compound & symmetry & case & method & remark & result & observed \\
\hline
MgZn$_2$O$_3$ & I$\bar{4}$m2 & at a pressure of 6 GPa & r2SCAN & - & mean phonon thermal conductivity κ$_{ph}$ at a temperature of 300 K 33.92 W/(m K); κ$_L$ perpendicular to c at 300 K 37.31 W/(m K); direction-averaged lattice contribution to the thermal conductivity at 300 K with every element isotopically pure 36.96 W/(m K) & - \\
Ca3AsIBr2 & No. 123 & - & r2SCAN+D3(BJ)+SOC & - & formation energy from the elements -2.06 eV per atom & - \\
Sn$_2$In$_2$Te$_5$ & Cm & - & HSE06 & - & DOS near E$_F$ (about ±0.2 eV) 0.124 states/eV per atom & - \\
K$_2$HfF$_4$BrCl & Cm & - & HSE06 & - & effective mass of electrons 2.27 m_e & - \\
TeSbBr & P3m1 & same cell size and shape as TeAsBr & rev-vdW-DF2 & without LO-TO splitting & highest phonon wavenumber at q = 0 (without LO–TO splitting) 211 cm^-1 & - \\
LaZn$_4$Si$_3$ & P4/mmm & - & LDA (VWN) & - & DOS near E$_F$ (about ±0.2 eV) 0.240 states/eV per atom & - \\
SnBr$_4$ (tin(IV) bromide) & P$\bar{4}$3m & - & rev-vdW-DF2 & without LO-TO splitting & highest phonon wavenumber at q = 0 (without LO–TO splitting) 249 cm^-1 & - \\
Cu$_2$SnTe$_3$ & Imm2 & +1.6% equibiaxial strain in (001), other strain components zero & PBEsol & - & frequency of the lowest Γ-point optical mode (negative values denote imaginary frequencies) 47.73 cm^-1 & - \\
BaGaInS$_4$ & P4/nbm & - & PBEsol & without LO-TO splitting & highest phonon wavenumber at q = 0 (without LO–TO splitting) 363 cm^-1 & - \\
Zr$_3$Ag & Pm$\bar{3}$n & - & r2SCAN-L & - & average volume per atom 21.5 Å³/atom & Zr3Ag (P4/mmm): volume = 20.78 Å³/atom (diffraction) \\
Sc$_4$SbTe$_4$ & C2/m & -3% [001] uniaxial strain & PET-MAD-S 1.6 (machine-learned potential) & - & strain-induced change in total energy 5.565 meV per atom; uniaxial stress σ (positive in tension) -2.109 GPa & - \\
Tl$_2$PdCl$_3$Br & Amm2 & - & WC & doubtful: it includes the strain energy of another functional's geometry & formation energy from the elements -0.78 eV per atom & - \\